According to PBEsol, BC8 C has a volume of 5.5 Å³ per atom. When C (Fd-3m) is measured, the volume is 5.67 Å³/atom (293 K, diffraction).